Computed values

## InPO4 in Pnma, +2.4% uniaxial strain along [010], other dimensions held
r2SCAN results
E$_{strain}$: 3.151 meV/atom
applied uniaxial stress (σ > 0 for tension): 3.948 GPa

## TaNi in No. 129, at 7.5 GPa
r2SCAN results
average DOS within approximately ±0.2 eV of the Fermi level: 0.498 states/eV per atom
average v$_{F}$: 4.857 10⁵ m/s

## YSc$_{2}$In$_{2}$N$_{5}$ in No. 166, R-3m order with 25% unlike pairs
PBEsol results
mean atomic volume: 12 A^3/atom

## alpha-lithia, at 4.5 GPa
GLLB-SC results
average electron effective mass: 0.57 m_0

## zirconium titanate in No. 65, +0.75% uniaxial strain along [001]
PBE results
mean atomic volume: 12 A^3/atom

## chromium diselenide, 2D sheet
revPBE results
workfunction: 5.5 eV

## lutetium orthotantalate in No. 115, at 4.5 GPa
PBEsol results
volume change: -2.141 %

## SnSi$_{3}$Ge$_{4}$ in No. 115, -1.6% uniaxial strain along [001]
r2SCAN results
mean atomic volume: 23 A^3/atom

## RuNi2Si in Fm-3m
MACE-MPA-0 (machine-learned potential) results
remark: without LO-TO splitting
highest Γ-point phonon frequency: 213 cm⁻¹

## NbMo$_{3}$S$_{8}$ in No. 25, -2.4% biaxial strain in the (010) plane
GFN1-xTB (tight binding) results
remark: doubtful: it relaxed to a cell whose proportions differ from the given one's by over 8%
mean atomic volume: 17 A^3/atom

## Ga7P4As3 in R3
revPBE results
remark: doubtful: it includes the strain energy of another functional's geometry
heat of formation: -0.4 eV per atom

## Sn$_{2}$GeSiO$_{8}$ in No. 10, +1.5% biaxial strain in the (001) plane
HSE06@PBE results
calculated bandgap energy: 3.1 eV

## CdZnS$_{2}$ in No. 160
PBEsol results
heat of formation: -0.7 eV per atom

## chalcopyrite CuBS$_{2}$, +0.5% biaxial strain in the (001) plane
MACE-MPA-0 (machine-learned potential) results
mean atomic volume: 14 A^3/atom

## Sc2BaSnO6 in R3
MACE-MPA-0 (machine-learned potential) results
mean atomic volume: 14 A^3/atom

## InAlPSb in No. 25, -2% biaxial strain in the (001) plane
PBE results
calculated bandgap energy: 0.2 eV

## GaAlAsSb in No. 160
PBE results
minimum optical phonon frequency ω$_{min}$ at the Γ point (imaginary modes negative): 55.17 cm⁻¹

## HfZrN2 in P-6m2
PBEsol results
average DOS within approximately ±0.4 eV of the Fermi level: 0.252 states/eV per atom
ΔE relative to the C2/m configuration: -0.719 meV/atom

## Hf$_{2}$ZrSnO$_{8}$ in No. 1, +2.4% uniaxial strain along [001], other dimensions held
PBEsol results
E$_{strain}$: 5.970 meV/atom
applied uniaxial stress (σ > 0 for tension): 7.132 GPa

## double perovskite Ba2CoWO6
PBEsol results
unit-cell parameter a: 8.021 Å
volumetric mass density: 7.895 g/cm^3
avg. NN distance r$_{NN}$: 2.131 Å
experiment: a = 8.106 Å (cubic double perovskite, rock-salt ordered, 300 K, neutron powder diffraction)

## PtTe in No. 166, +2% uniaxial strain along [1-100]
PBE+D3(BJ) results
lattice parameter c: 19.50 Å
volumetric mass density: 11.96 g/cm^3
avg. NN distance r$_{NN}$: 2.609 Å
minimum first-shell coordination distance d$_{min}$ of Te: 2.609 Å
longest center-to-vertex distance in the Te coordination polyhedron: 2.611 Å
strain averaged over the two transverse directions: -0.812 %
experiment: unstrained PtTe (ZrCl type, R-3m): a = 3.963, c = 19.983 Å (monoclinic structure described in idealised rhombohedral symmetry, hexagonal axes)

## sodium nickelate in No. 194
PBE results
heat of formation: -0.9 eV per atom

## Sn4SSe3 in Cm
MACE-MPA-0 (machine-learned potential) results
remark: doubtful: it includes the strain energy of another functional's geometry
heat of formation: -0.4 eV per atom

## GeSn$_{3}$O$_{4}$, 2D sheet
BLYP+SOC results
remark: doubtful
valence band maximum below the vacuum level: 5.0 eV